First-principles data

crystal	space group	case	theory	remark	result	experimental value
Fe7GaAl4	P-3m1, no. 164	-	r2SCAN	-	lattice constant a 4.136 Å; lattice constant c 10.19 Å; density 6.252 g/cm³; mean distance to the nearest neighbour 2.466 Å	-
CaFePtSi2	I-4m2	-	OFR2	-	density of states within about 0.2 eV of the Fermi level 0.404 states/eV per atom	-
Co2TiSi2	I4/mmm, no. 139	-	LAK	-	density of states within about 0.2 eV of the Fermi level 0.464 states/eV per atom	-
Ge3Si3C4	Imm2, no. 44	under +2.25% shear between [010] and [100]	OFR2	-	density of states within about 0.2 eV of the Fermi level 0.126 states/eV per atom	-
Li7Nb12S24	P-1, no. 2	-	SG4	-	density of states within about 0.4 eV of the Fermi level 0.377 states/eV per atom	-
Y2OsPt3Si4	P-4m2, no. 115	-	HSE06	without LO-TO splitting	top optical phonon 451 cm⁻¹	-
CsUF6	R-3, no. 148	-	PBEsol+SOC	-	largest spin moment on one atom 0.839 μB; largest orbital moment on one atom, in size 0.939 μB	-
C5H4N2Se2	P21/m, no. 11	under 1.5 GPa	r²SCAN+D3(BJ)	-	longest distance from Se to its first shell of neighbours 1.887 Å; change in volume -6.604 %	-
Ti5Mo	Amm2	-	vdW-DF-C09	-	density of states within about 0.2 eV of the Fermi level 1.516 states/eV per atom	-
hexagonal La2O3	-	-	PBEsol	without LO-TO splitting	top optical phonon 439 cm⁻¹	highest zone-centre phonon 408 cm⁻¹ (single crystal, Raman spectroscopy)
Fe3Ni	P2/m, no. 10	[100] axis strained uniaxially by +1%	SevenNet-l3i5 (machine-learned potential)	-	energy relative to the unstrained cell 0.885 meV/atom; uniaxial stress, positive in tension 2.354 GPa	-
GaAl3N2P2	P3m1	+0.75% biaxial strain in the (11-20) plane	MACE-MPA-0 (machine-learned potential)	-	energy relative to the unstrained cell 1.011 meV/atom; mean in-plane stress, positive in tension 1.380 GPa	-
LaRu2SiP	I4mm, no. 107	lattice fixed to that of SrRu2SiP	TASK	-	theoretical band gap 0.00 eV	-
CsYHgSe3	Cmcm	-0.75% uniaxial strain along [010]	PBEsol	-	hole mass (harmonic mean over directions) 0.396 m_e; energy relative to the unstrained cell 0.177 meV/atom; uniaxial stress, positive in tension -0.216 GPa	-
CdHgZn4S6	P3m1, no. 156	-	MS0	-	volume 21.7 Å³ per atom	-
TiRhAgAl	I-4m2, no. 119	-	HSE06	-	volume 15.2 Å³ per atom	-
SrO	P63/mmc, no. 194	+2% (11-20) biaxial strain, out-of-plane dimension fixed	HSE06+BSE	-	median energy of the optical transitions 7.537 eV	-
YIn5AlN7	R3m, no. 160	+2% (0001) biaxial strain, out-of-plane dimension fixed	GW (G0W0@PBEsol)	-	theoretical band gap 0.90 eV	-
TiPt5P	P4/mmm, no. 123	+1% (001) biaxial strain	PET-OMat-S (machine-learned potential)	-	volume 15.6 Å³ per atom	-
SiSSe	P21/c, no. 14	[001] axis strained uniaxially by +1%	LDA	-	hole mass (harmonic mean over directions) 1.321 m_e; energy relative to the unstrained cell 0.263 meV/atom; uniaxial stress, positive in tension 0.545 GPa	-
Na4Li4HfZrO8	P-1, no. 2	-	r2SCAN	-	volume 11.9 Å³ per atom	-
Zr3PtNiCuAl3	P-6, no. 174	-	MACE-MPA-0 (machine-learned potential)	-	volume 16.9 Å³ per atom	-
InLuGe2O7	C2/m, no. 12	-	HSE06+BSE	-	reflectance at 589 nm 9.350 %; refractive index at 589 nm 1.881	-
Pd2PtC2	C2, no. 5	-4.5% (010) biaxial strain	r2SCAN	-	volume 12.2 Å³ per atom	-
B7As3Sb4	R3, no. 146	-	r2SCAN	doubtful: the k-points may have missed a band edge, or a crossing of bands	theoretical band gap 1.15 eV	-
pyrite-type CoPS	-	-	HSE06	-	volume 13.0 Å³ per atom	-
ZrS3	Cmcm, no. 63	under 4.5 GPa	HSE06+D3	doubtful	hole mass (harmonic mean over directions) 1.546 m_e	ZrS3 (P21/m) at ambient pressure: hole mass 0.87 m_e (along b, nano-ARPES)
V2Os	P-3m1	-	RPA@r²SCAN	-	energy of formation -0.31 eV per atom	-
Ti4Al3	P6/mmm, no. 191	+2% [11-20] uniaxial strain, lateral dimensions fixed	EAM (force field)	doubtful: it relaxed to a cell whose proportions differ from the given one's by over 8%	energy relative to the unstrained cell 3.888 meV/atom; uniaxial stress, positive in tension 3.660 GPa	-
Cr3NiAl4	P4/mmm, no. 123	-	r2SCAN	-	volume 13.3 Å³ per atom	-
HfZr2Ru4Ge2Si2	Immm, no. 71	lattice fixed to that of HfZr2Ni4Ge2Si2	HSEsol	-	density of states within about 0.4 eV of the Fermi level 0.371 states/eV per atom	-
Pb4SSeTe2	Imma	Imma order with 62% unlike pairs	PBEsol	-	volume 30.4 Å³ per atom	-